DFT results

Calculations on TaNb$_{3}$B$_{4}$ (space group #221) with DFT (r2SCAN) yield a mean atomic volume of 12.2 Å³/atom.
With SevenNet-l3i5 (machine-learned potential), we obtain for CaNiGa$_{2}$ (space group #63) a mean atomic volume of 18.3 Å³/atom. When it is measured, the volume is 18.29 Å³/atom (293 K, diffraction).
Calculations on BaSrIrGa (space group Cm) with DFT (PBEsol) yield a mean atomic volume of 33.5 Å³/atom.
Calculations on Ga2Al (space group P4/mmm) with DFT (r2SCAN) yield a mean atomic volume of 17.8 Å³/atom.
Calculations on LaTiSnO$_{6}$ (space group #82) with DFT-LDA yield a mean atomic volume of 13.1 Å³/atom.
Calculations on GaAl$_{4}$N$_{2}$P$_{3}$ (space group #8) with DFT (r2SCAN) yield a mean atomic volume of 16.3 Å³/atom.
With DFT (PBEsol), we obtain for Ta$_{2}$Rh$_{2}$GaAl (space group #38) (remark: doubtful: it relaxed to a cell whose proportions differ from the given one's by over 8%) a mean atomic volume of 14.9 Å³/atom.
With GFN1-xTB (tight binding), we obtain for CoRu$_{8}$ (space group #12) a mean atomic volume of 13.6 Å³/atom.